AgCuHgSiS4 (I-4) by PBEsol → mean atomic volume 20.1 Å³/atom
FeB (Cmcm), -1.2% biaxial strain in the (001) plane by r2SCAN+rVV10 → mean atomic volume 7.9 Å³/atom; vs observed: unstrained FeB (Pnma): volume 8.23 Å³/atom (300 K, diffraction)
SbN₉ (R3̄), at 2 gigapascals by PET-OMat-S+D3(BJ) (machine-learned potential) → mean atomic volume 13.3 Å³/atom
Sc₃InS (Pm3̄m) by PET-MAD-S 1.6 (machine-learned potential) → mean atomic volume 22.6 Å³/atom
V₂MoRh (P4/mmm) by HSE12s → mean atomic volume 13.6 Å³/atom
indium(III) oxide (C2/m) by PET-OMAD-S (machine-learned potential) → mean atomic volume 12.3 Å³/atom; vs observed: In2O3 (R-3c): volume 12.61 Å³/atom (diffraction)
Sr3Sc2O7 (I4/mmm) by PBEsol → mean atomic volume 14.2 Å³/atom
Cd4MgZnSe5Te (Cm), -1% biaxial strain in the (001) plane by N12 → mean atomic volume 27.7 Å³/atom
GaAl₃As₄ (Pmm2) by MN15 → mean atomic volume 22.5 Å³/atom
Cd4S3Se (I4/mmm) by r2SCAN+SOC → mean atomic volume 20.9 Å³/atom
Cs₂PdF₆ (P3̄m1), at 10 gigapascals by PET-MAD-S 1.6 (machine-learned potential) → mean atomic volume 15.0 Å³/atom; vs observed: Cs2PdF6 (Fm-3m) at ambient pressure: volume 20.25 Å³/atom (diffraction)
LiRuF6 (P312), +1% biaxial strain in the (11-20) plane by r2SCAN+D3(BJ) → mean atomic volume 11.7 Å³/atom